Calculations on YRuZn2 (I4/mmm) with GGA-PBEsol yield a formation energy of -0.26 eV per atom.
With PET-MAD-S 1.6 (machine-learned potential), we obtain for Rb2NbSeBr5 (I4mm) a formation energy of -1.57 eV per atom.
With r²SCAN, we obtain for WTiV2C4 (Pmm2) a formation energy of -0.20 eV per atom.
Calculations on ordered TaGe0.5Si1.5 (C2) with MACE-MPA-0 (machine-learned potential) yield a formation energy of -0.39 eV per atom.
Calculations on La4Ge2Br3Cl (Cm) with r²SCAN (remark: doubtful: it includes the strain energy of another functional's geometry) yield a formation energy of -1.87 eV per atom.
Calculations on Zr2V3Mn (R-3m) with HSE yield a formation energy of 0.20 eV per atom.
With BEEF-vdW, we obtain for YBr3 (R-3) a formation energy of -2.14 eV per atom. Experiment gives it a formation enthalpy of -845.6 kJ/mol, or -2.191 eV/atom (298 K, solution calorimetry in 4 N HX).
With r²SCAN, we obtain for AuSnSb2 (Cmmm) a formation energy of 0.01 eV per atom.